First-principles data

| Formula | Symmetry | System | Functional | Result | observed |
|---|---|---|---|---|---|
| Ge2Ni3Pt3Si | P-62m | - | MACE-MPA-0 (machine-learned potential) | volume 13.6 Å³/atom | - |
| Ge3PbSi8 | P3m1 | - | PET-OMAD-S (machine-learned potential) | formation energy 0.12 eV/atom | - |
| K2Li2TiSe4 | C222 | on the lattice of K2Li2TiTe4 | DFT-HSE06 | calculated band gap 3.05 eV | - |
| KCdF2Br | P4/mmm | - | vdW-DF-cx | volume 21.9 Å³/atom | - |
| dhcp Cu | - | - | DFT-r2SCAN | transverse speed of sound in a polycrystal 2.426 km/s; elastic Debye temperature 359.9 K | Cu (fcc, Fm-3m): Debye temperature = 344 K (0 K, from elastic constants); Cu (phase not stated): transverse speed of sound = 2325 m/s (annealed, shear waves) |
| Br2I2InPbTl | Cm | - | DFT-HSE06 | formation energy -0.83 eV/atom | - |
| Mg2TaAlB8 | P6/mmm | - | DFT-HSE06 | lowest optical phonon at the zone centre (negative if imaginary) 88.50 cm⁻¹ | - |
| α-Ga2O3 | R-3c | +4.5% uniaxial strain along [1-100] | mBEEF | volume 9.9 Å³/atom | unstrained Ga2O3 (C2/m): volume = 10.44 Å³/atom (273 K, diffraction) |